{"formula": "Y2H2SeS3", "sg": "Pm", "case": "uniaxially strained by -0.75% along [010]", "xc": "PET-OMat-S+D3(BJ) (machine-learned potential)", "remark": "without LO-TO splitting", "top optical phonon [cm⁻¹]": 2569}
{"formula": "AuSnBi", "sg": "F-43m", "xc": "sX-LDA", "calculated band gap [eV]": 0.00}
{"formula": "AlS", "sg": "R-3m", "xc": "rev-vdW-DF2", "volume [Å³ per atom]": 21.9}
{"formula": "In2CuAg", "sg": "Pm", "xc": "PET-MAD-S 1.6 (machine-learned potential)", "energy of formation [eV per atom]": 0.02}
{"formula": "KMnSe2", "sg": "I-4m2", "xc": "DFT-HSE06", "remark": "doubtful: it relaxed to a cell whose proportions differ from the given one's by over 8%", "energy of formation [eV per atom]": -0.90}
{"formula": "LiCo6P4", "sg": "P-6m2", "xc": "DFT-PBEsol", "density of states within about 0.4 eV of the Fermi level [states/eV per atom]": 0.562}
{"formula": "NiSnO3", "sg": "R-3", "xc": "DFT-r2SCAN", "calculated band gap [eV]": 1.80}
{"formula": "GaAl2P3", "sg": "I-4m2", "xc": "DFT-r2SCAN", "lowest optical phonon at the zone centre (negative if imaginary) [cm⁻¹]": 104.3, "mean lattice thermal conductivity at 300 K [W/(m K)]": 46.91, "lattice thermal conductivity across the c axis at 300 K [W/(m K)]": 52.99, "mean lattice thermal conductivity at 300 K with a single isotope of each element [W/(m K)]": 48.05}
{"formula": "PtCoO2 delafossite", "case": "+1.5% (10-10) biaxial strain", "xc": "DFT-HSE06", "remark": "without LO-TO splitting", "top optical phonon [cm⁻¹]": 739, "observed": "unstrained PtCoO2 (delafossite, R-3m): highest zone-centre phonon = 728 cm⁻¹ (A1g, highest of Raman-active modes only, Raman scattering)"}
{"formula": "Cu3AsSe4", "sg": "P-43m", "case": "at 1.5 GPa", "xc": "vdW-DF3-opt2", "volume [Å³ per atom]": 21.2}
{"formula": "KScCdF6", "sg": "P312", "xc": "DFT-PBEsol", "remark": "doubtful", "hole mass (harmonic mean over directions) [m_e]": 7.101}
{"formula": "KCuH2", "sg": "I-42d", "xc": "DFT-HSE06", "lowest optical phonon at the zone centre (negative if imaginary) [cm⁻¹]": 92.25}
{"formula": "A-La2O3", "xc": "PET-OMat-S (machine-learned potential)", "volume [Å³ per atom]": 16.6, "observed": "La2O3 (Ia-3): volume = 18.62 Å³/atom (diffraction)"}
{"formula": "Ca4SbCl5", "sg": "Immm", "xc": "DFT-r2SCAN", "density [g/cm³]": 2.716, "mean distance to the nearest neighbour [Å]": 2.862, "lattice constant a [Å]": 4.380, "lattice constant b [Å]": 7.857, "lattice constant c [Å]": 16.32, "mean distance from the Ca site to its first shell of neighbours [Å]": 2.942}
{"formula": "hcp Ni", "sg": "P63/mmc", "xc": "DFT-r2SCAN", "net moment [μB per atom]": 0.74, "observed": "Ni (Fm-3m): saturation moment per atom = 0.606 μB (at absolute zero)"}
{"formula": "Y4SeS3Cl4", "sg": "Fmm2", "xc": "r2SCAN+D3(BJ)", "highest zone-centre vibration of the computed cell [cm⁻¹]": 327.2, "energy of mixing from YSCl and YSeCl in the Pmmn structure [meV/atom]": 3.458}
{"formula": "FeCo3Sn8", "sg": "P422", "xc": "DFT-PBEsol", "density of states within about 0.4 eV of the Fermi level [states/eV per atom]": 0.705, "shear modulus (Hill average) [GPa]": 66.12, "Young's modulus (Hill average) [GPa]": 167.7, "highest zone-centre vibration of the computed cell [cm⁻¹]": 234.4, "energy of mixing from FeSn2 and CoSn2 in the I4/mcm structure [meV/atom]": 11.20, "Poisson's ratio (Hill average)": 0.268}
{"formula": "Ag2CdGeS4", "sg": "I-4", "case": "+1.5% (001) biaxial strain", "xc": "DFT-HSE06", "volume [Å³ per atom]": 23.5}
{"formula": "MgAg4Zn2Ga", "sg": "P4/mmm", "xc": "r2SCAN+SOC", "volume [Å³ per atom]": 16.3}
{"formula": "Rb2NaCaF6", "sg": "Fm-3m", "case": "at 9 gigapascals", "xc": "DFT-HSE06", "remark": "without LO-TO splitting", "top optical phonon [cm⁻¹]": 510}
{"formula": "ordered Zr0.5Ti1.5Ta", "sg": "P4/mmm", "xc": "HSE03", "volume [Å³ per atom]": 18.6}
{"formula": "K2AlInTe4", "sg": "I-42m", "xc": "BEEF-vdW", "hole mass (harmonic mean over directions) [m_e]": 0.696, "shear modulus (Hill average) [GPa]": 10.92, "Young's modulus (Hill average) [GPa]": 27.27, "elastic constant C11 [GPa]": 28.81, "elastic constant C12 [GPa]": 12.14}
{"formula": "LiGaC", "sg": "F-43m", "case": "on the lattice of LiAlC", "xc": "LC-ωPBE", "calculated smallest direct gap [eV]": 8.224}
{"formula": "cotunnite (PbCl2)", "xc": "DD-RSH-CAM", "calculated band gap [eV]": 5.33, "observed": "band gap = 4.86 eV (probably a direct gap, at an unstated temperature, from optical spectra, on microcrystals embedded in NaCl)"}
{"formula": "PtCu4", "sg": "I4/m", "xc": "DFT-HSE06", "energy of formation [eV per atom]": -0.13}
{"formula": "MnPd8", "sg": "I4/mmm", "xc": "rev-vdW-DF2", "density of states within about 0.2 eV of the Fermi level [states/eV per atom]": 1.383, "spin polarisation near the Fermi level [%]": 9.66, "largest spin moment on one atom [μB]": 3.836}
{"formula": "CaMg2Sb2", "sg": "P-3m1", "xc": "PET-OMat-S (machine-learned potential)", "volume [Å³ per atom]": 28.9, "observed": "volume = 28.51 Å³/atom (diffraction)"}
{"formula": "FeIr7", "sg": "Fm-3m", "xc": "PET-OMat-S (machine-learned potential)", "remark": "not the ground state", "lowest optical phonon at the zone centre (negative if imaginary) [cm⁻¹]": 88.46}
{"formula": "Sc4O", "sg": "Pm-3m", "xc": "DFT-PBEsol", "volume [Å³ per atom]": 18.1}
{"formula": "MgYPd2", "sg": "P4/mmm", "xc": "DFT-HSE06", "elastic Debye temperature [K]": 275.2}
{"formula": "beta-Al2TiO5", "sg": "Cmcm", "xc": "DFT-r2SCAN", "mean electronic relative permittivity": 3.851, "long-wavelength refractive index (mean over directions)": 1.962, "observed": "refractive index = 2.04 (orthorhombic, at 589 nm, greatest principal value)"}
{"formula": "Ta2WZn", "sg": "P4/mmm", "xc": "DFT-r2SCAN", "volume [Å³ per atom]": 16.4}